formula & space group & system & theory & remark & result & measured \\
\hline
NaAsS2 & C2/c & - & HSE06 & - & calculated smallest direct gap 1.939 eV & NaAsS2 (P21/c): band gap = 2.23 eV \\
zircon VScO4 & - & at p = 6 GPa & PBE0+SOC & - & calculated smallest direct gap 4.973 eV & VScO4 (I41/amd) at ambient pressure: optical gap = 3.49 eV (77 K, lowest band of the luminescence excitation spectrum) \\
KAgCl2 & R-3m & - & HSE06 & - & calculated smallest direct gap 5.269 eV & - \\
Zn2Cd2STe3 & Pmm2, no. 25 & - & HSE06 & - & calculated smallest direct gap 1.585 eV & - \\
GaN & P42/mnm & - & revPBE0 & - & calculated smallest direct gap 3.929 eV & GaN (wurtzite, P63mc): band gap = 3.42 eV \\
In2Ga3P4Sb & Imm2, no. 44 & - & MS2 & - & calculated smallest direct gap 0.408 eV & - \\
K2Na2HgAs2 & R-3m & - & DD-r2SCANH & - & calculated smallest direct gap 1.908 eV & - \\
CsTlIn2I4 & P2/m & - & HSE06 & - & calculated smallest direct gap 2.755 eV & - \\
Sn2Zn2As3Sb & C2, no. 5 & -2.4% equibiaxial strain in (001), other strain components zero & HSE06 & - & calculated smallest direct gap 0.654 eV; energy relative to the unstrained cell 14.24 meV/atom; mean in-plane stress, positive in tension -3.629 GPa & - \\
stannite ZnCu2SiS4 & - & - & HSE06 & - & calculated smallest direct gap 2.547 eV & ZnCu2SiS4 (wurtz-stannite, Pmn21): smallest direct gap = 3.32 eV (300 K) \\
Al2GaB2P5 & R3m, no. 160 & in the unit cell of GaAl2B2As5 & mTASK & - & calculated smallest direct gap 1.541 eV & - \\
PbCl4 & C2/c & at 1.5 GPa & mBJ & - & calculated smallest direct gap 2.430 eV & - \\
BaTe & R3m, no. 160 & - & HSE06 & - & calculated smallest direct gap 2.857 eV & - \\
AgAlTe2 & I-42d & at 4 GPa & MN12-SX & - & calculated smallest direct gap 2.457 eV & AgAlTe2 (I-42d) at ambient pressure: band gap = 2.27 eV \\
GaInSc2N4 & C2/m, no. 12 & - & HISS & - & calculated smallest direct gap 3.628 eV & - \\
CaCdZn3Se5 & Imm2 & - & HSE06 & - & calculated smallest direct gap 2.184 eV & - \\
CsZn4P3 & P4/mmm & - & HSEsol & - & calculated smallest direct gap 0.803 eV & - \\
LiClF2 & C2/m, no. 12 & - & r2SCAN0 & - & calculated smallest direct gap 4.793 eV & - \\
SnRbS2F & P21/m, no. 11 & - & HSE06 & - & calculated smallest direct gap 3.014 eV & - \\
Al5Ga2As2Sb5 & R3m, no. 160 & [0001] axis strained by +2.4%, remaining dimensions unchanged & HSE06 & - & calculated smallest direct gap 0.886 eV; energy relative to the unstrained cell 5.814 meV/atom; uniaxial stress, positive in tension 2.792 GPa & - \\
Ga2In3P4Sb & Cm, no. 8 & shear strain of +2.25% between the [100] and [010] directions & HSE06 & - & calculated smallest direct gap 1.166 eV; energy relative to the unstrained cell 1.204 meV/atom; shear stress 0.682 GPa & - \\
AlGaInP3 & P3m1, no. 156 & (0001) biaxial strain, ε = +0.5% & r2SCAN & - & calculated smallest direct gap 1.489 eV & - \\
Mg4PbSeTe4 & I4/mmm, no. 139 & at p = 6 GPa & LAK & - & calculated smallest direct gap 1.254 eV & - \\
Cd3Se2Te & P3m1 & - & HSE06 & - & calculated smallest direct gap 0.979 eV & - \\
Si4GeSn3 & P2, no. 3 & uniaxially strained by +1.2% along [001] & HSE12s & doubtful & calculated smallest direct gap 0.214 eV & - \\
CaRaSe2 & R-3m, no. 166 & in the unit cell of RaPbSe2 & r2SCAN & - & calculated smallest direct gap 2.903 eV & - \\
ZnAgKS2 & P2/c, no. 13 & in the unit cell of KAgCdS2 & LDA & - & calculated smallest direct gap 2.350 eV & - \\
CuGePS & R3m, no. 160 & shear strain of +3.38% between the [1-100] and [11-20] directions & HSE06 & doubtful & calculated smallest direct gap 0.576 eV & - \\
Sr4S2BrCl3 & Cm, no. 8 & - & DD-r2SCANH & - & calculated smallest direct gap 6.297 eV & - \\
WN2 & P-6m2 & +2.4% biaxial strain in the (10-10) plane, other dimensions held & r2SCAN+SOC & - & calculated smallest direct gap 0.929 eV & - \\
ThCdLi2Te4 & P2/m, no. 10 & - & PBEsol & - & calculated smallest direct gap 0.840 eV & - \\
15R-SiC & - & - & TPSSh & - & calculated smallest direct gap 3.910 eV & SiC (3C, F-43m): smallest direct gap = 6.0 eV (298 K) \\